Calculated properties

Task: estimate the DFT (PBEsol) result for Cu3Ag2Sn intermetallic in Amm2 (+1.2% uniaxial deformation along [100]).
Answer: volume 15 Å³/atom

Q: What does DFT (LDA) give for WAu5 intermetallic in P-62m?
A: The density of states within about 0.2 eV of the Fermi level is 0.604 states/eV per atom.

Task: estimate the DFT (r2SCAN) result for Mg3Au4Al intermetallic in I4/mmm.
Answer: density of states within about 0.2 eV of the Fermi level 0.240 states/eV per atom

Task: estimate the DFT (PBEsol) result for ScCu2Si2 (scandium copper silicide) in I4/mmm (under an applied pressure of 16 GPa).
Answer: reflectance at 589 nm 52.92 %, refractive index at 589 nm 3.274, extinction coefficient at 589 nm 3.090, refractive index at 193 nm 1.697 and extinction coefficient at 193 nm 2.379

As measured, PdF2 (P42/mnm) has a volume of 13.64 Å³/atom (diffraction).
Task: estimate the SCAN+rVV10 result for rutile-type palladium(II) fluoride in P42/mnm (starting from the rutile prototype).
Answer: volume 13 Å³/atom

Task: estimate the hybrid DFT (HSE06) result for Ti2PdNiSi4 (titanium palladium nickel silicide) in Pm (-1.2% uniaxial deformation along [010]).
Answer: theoretical band gap 0.0 eV

Task: estimate the PET-OMat-S (machine-learned potential) result for PtCu intermetallic in Cmmm.
Answer: formation energy -0.1 eV/atom

Task: estimate the PET-OMat-S (machine-learned potential) result for Co6BPb2 in P-62m.
Answer: shear modulus (Hill average) 16.62 GPa, Young's modulus (Hill average) 47.25 GPa, elastic constant C11 119.8 GPa, elastic constant C12 107.8 GPa, elastic constant C13 78.17 GPa and elastic constant C33 136.6 GPa

Q: What does MACE-MPA-0 (machine-learned potential) give for CoNi2Sb8 (cobalt nickel antimonide) in P-1?
A: The lowest optical phonon at the zone centre (negative if imaginary) is 48.79 cm⁻¹.

Q: What does DFT (r2SCAN) give for HfZr3Ni2Ge2Si2 in Cm (-4.5% biaxial strain in the (010) plane) (remark: doubtful: the average over energy may be far from the value at the Fermi level itself, and can even change the other way)?
A: The density of states within about 0.2 eV of the Fermi level is 0.408 states/eV per atom.

Task: estimate the PET-MAD-S 1.6 (machine-learned potential) result for MgHg2WN4 (magnesium mercury tungsten nitride) in I-42m.
Answer: bulk modulus 108 GPa

Task: estimate the r2SCAN+rVV10 result for HfZr2S3Se3 in Cm (+1.6% biaxial strain in the (001) plane, other dimensions held).
Answer: theoretical band gap 1.1 eV